Calculated properties

Formula; Symmetry; Method; Formation energy [eV per atom]; experiment
Pd12PtAu3; P4/mmm; r²SCAN; -0.04; -
CaIn5; Cmmm; r²SCAN; -0.26; -
BaSr7MnFe7O24; R3m; r²SCAN+U; -2.26; -
Ra2InO3F; P4/nmm; r²SCAN; -2.71; -
CsBa2Mn2F11; I4/mmm; r²SCAN+U; -3.41; -
CsPuRuO6; P-1; r²SCAN; -1.98; -
La2Pt3AlSi4; P-4m2; r²SCAN; -1.10; -
Na4Rh3IrSe8; R-3m; r²SCAN; -0.81; -
CuFeTeO6; P4_2nm; r²SCAN+U; -1.19; -
Zr2N2Te; P-3m1; r²SCAN; -1.65; -
LaEu2Rh; Cmcm; r²SCAN; -0.41; -
CoTi4(PO4)6; R-3; r²SCAN+U; -2.75; -
Mg3Ni4Ga; I4/mmm; r²SCAN; -0.20; -
Na4TlF5; C2/m; r²SCAN; -2.68; -
SrCaSiS4; Ama2; r²SCAN; -1.77; -
Y12Co6Ge; Im-3; r²SCAN; -0.16; -
Cs3CeAc3Se8; R-3m; r²SCAN+rVV10; -2.03; -
C20H20I3N4O2Re; P-1; r²SCAN+rVV10; -0.12; -
CoNi14Pd; Amm2; r²SCAN; 0.04; -
Ca2ZrSe4; Pbam; r²SCAN+rVV10; -1.96; -
MgNbRh2; I4/mmm; r²SCAN; -0.55; -
Y3Rh4Zn4; Immm; r²SCAN; -0.65; -
Pu2Pt3Si5; Ibam; r²SCAN; -0.94; -
NiAs-type MnSe; -; r²SCAN; -0.93; MnSe (Fm-3m): formation enthalpy = -160 kJ/mol (powder, vapour decomposition)